Calculated properties

HSE06 gives the (131) face of Ca5GeSe6 (C2/m) (top layer Ca5GeSe6, then Ca5GeSe6, from the bulk band edges) a conduction band minimum below the vacuum level of 2.11 eV.

HSE06 predicts that substitutional fluorine on the sulfur site in bismuth indium sulfide BiInS3 (P21/m) (crystallographic site 2e, x/a = 0.43, y/b = 0.25, z/c = 0.15) (remark: further charges may be stable) has a charge-state transition level (0/1+) referenced to the VBM of 1.97 eV and a charge-state transition level (0/1+) under the CBM of 0.00 eV.

r2SCAN gives the (100) face of monoclinic LaPt2Ge2 (P21/c) (top layer La, then Pt and, on the other side, top layer Ge, then 2 Pt) a surface energy γ̄ (mean of top and bottom surfaces) of 1.31 J m⁻² and an average of the principal surface stresses (mean of both faces, tension positive) of 0.4 N/m.

In the lab, VO(SO4) (Pnma) shows a volume of 11.70 Å³/atom (292 K, diffraction). r²SCAN+U gives beta-vanadium(IV) oxide sulfate (Pnma) an atomic volume of 11.8 Å³/atom.

r2SCAN predicts that the (10-1) face of Sc3SiSe2 (C2/c) (top layer Sc, then ScSiSe2) has a mean of the two principal surface stresses (tension positive) of 1.5 N/m.

r²SCAN+rVV10 with HSE06 band edges predicts that the antimony vacancy in Sb2AsS2 (C2/m) (4i Wyckoff site with reduced coordinates (0.05, 0, 0.33)) (remark: further charges may be stable) has a charge-state transition level (3−/1+) referenced to the VBM of 0.34 eV and a charge-state transition level (3−/1+) under the CBM of 0.30 eV.

HSE06 gives the (001) face of rubidium gadolinium copper sulfide RbGd2CuS4 (Cmcm) (top layer S, then Gd, from the bulk band edges) a conduction band minimum below the vacuum level of 3.68 eV.

r²SCAN+rVV10 with HSE06 band edges gives substitutional oxygen on the bromine site in lithium calcium yttrium bromide LiCaYBr6 (P-31c) a no. of unpaired e⁻ (charge +1) of 0.00, a no. of unpaired e⁻ (charge 0) of 1 and a no. of unpaired e⁻ (charge -1) of 0.00.

r2SCAN gives the (001) face of intermetallic Sr3In4Pb (Cmcm) (top layer a half-occupied layer of SrPb, then Sr) a surface energy of 0.66 J m⁻².

HSE06 gives the (100) face of Sb3O4Cl (P2/c) (top layer a half-occupied layer of Cl, then Sb, from the bulk band edges) an ionisation energy of 7.31 eV.

r2SCAN gives the (100) face of thallium praseodymium molybdenum oxide TlPrMo2O8 (P4/nnc) (top layer 2 O, then 2 O and TlPrMo2) (remark: 4f levels left out) a theoretical E_g,surf of 3.82 eV.

HSE06 predicts that a pair made of substitutional lutetium on the hafnium site and a fluorine interstitial in monoclinic hafnia (P21/c) (remark: the host may rearrange around Lu_Hf–F_i(-1); Lu_Hf–F_i can rearrange into a lower defect) has a charge-state transition level (2−/1−) referenced to the VBM of 1.62 eV and a charge-state transition level (2−/1−) under the CBM of 4.06 eV.

r²SCAN+rVV10 predicts that the (110) face of ordered AlSb0.5P0.5 (I-42d) (top layer Al, then SbP) has an onset of empty surface states below the bulk CB edge of 0.36 eV and a mean of the two principal surface stresses (tension positive) of 0.6 N/m.

r²SCAN+rVV10 predicts that the (010) surface of Zn(BF4)2 (C2/c) (ending in 2 F over 2 B (out of B2F4), 4 F (out of B2F4), 2 F and Zn) has a mean of the two principal surface stresses (tension positive) of 0.1 N/m.

r2SCAN gives the neutral carbon vacancy in yttrium carbide Y3C4 (P4/mnc) (Wyckoff position 8h (0.11, 0.7, 0), in the C-rich limit) a formation energy of 0.86 eV.

r²SCAN with HSE06 band edges predicts that substitutional nitrogen on the oxygen site in orthorhombic calcium titanate (Pnma) (Wyckoff position 8d at (0.21, 0.54, 0.71)) (remark: further charges may be stable; By its imaginary polar vibration the perfect crystal would distort at 0 K, and these numbers are for the undistorted form) has a ZPL position for electron capture by a center of charge 0 of 2.24 eV, a lattice reorganization energy λ (e⁻ capture, initial q = 0) of 1.11 eV, an average phonon energy ⟨ħω⟩ for electron trapping at a defect of charge 0 of 63 meV, a lower bound on the HR factor for electron capture at charge 0 of 17.6, a classical CC-diagram barrier to nonradiative electron trapping by a defect of charge 0 of 0.29 eV and a PL peak position for radiative electron capture by the 0 charge state of 1.13 eV.

HSE06 gives the (20-1) surface of CoC2O4·2H2O (C2/c) (ending in 2 H over O, from the bulk band edges) a conduction band minimum below the vacuum level of 2.06 eV.

r2SCAN predicts that the (001) surface of Sr2Mn3Bi2O2 (I4/mmm) (ending in Bi over 2 Mn) has a vacuum work function of 4.97 eV.

HSE06 predicts that N on Se's site in Cu3In2GaSe6 (C2) (site 4c at 0.23 0.13 -0.0) has a charge-state transition level (1−/0) referenced to the VBM of 0.04 eV and a charge-state transition level (1−/0) under the CBM of 0.91 eV.

r²SCAN with HSE06 band edges gives substitutional fluorine on the oxygen site in ordered LiTa0.125Nb0.875O3 (R3) (site 9b, x/a = 0.02, y/b = 0.67, z/c = 0.22) (remark: further charges may be stable) a charge-state transition level (0/1+) referenced to the VBM of 4.24 eV and a charge-state transition level (0/1+) under the CBM of 0.80 eV.

r²SCAN+rVV10 with HSE06 band edges predicts that substitutional strontium on the silver site in silver copper aluminum telluride AgCuAl2Te4 (I-42m) (in the growth environment that most promotes this defect) has an energy of defect formation with the Fermi level at the gap centre of 2.30 eV.

r²SCAN with HSE06 band edges predicts that substitutional zirconium on the yttrium site in rubidium yttrium oxide RbYO2 (R-3m) (in the growth environment that most promotes this defect) (remark: further charges may be stable) has an energy of defect formation with the Fermi level at the gap centre of -0.77 eV.

HSE06 gives substitutional dysprosium on the cadmium site in ordered Cd0.8Zn0.2Se (R3m) (Wyckoff site 3a, x = 0, y = 0, z = 0) (remark: 4f levels left out) a charge-state transition level (0/1+) referenced to the VBM of 1.55 eV and a charge-state transition level (0/1+) under the CBM of 0.02 eV.

r²SCAN+rVV10 with HSE06 band edges predicts that an aluminum interstitial in strontium aluminum antimonide Sr3AlSb3 (Cmce) (in the growth environment that most promotes this defect) has a defect formation energy of the +3 charge state for E_F at the valence band edge of 0.43 eV, a defect formation energy of the +2 charge state for E_F at the valence band edge of 0.76 eV, a defect formation energy of the +1 charge state for E_F at the valence band edge of 1.21 eV and a defect formation energy of the 0 charge state for E_F at the valence band edge of 2.21 eV.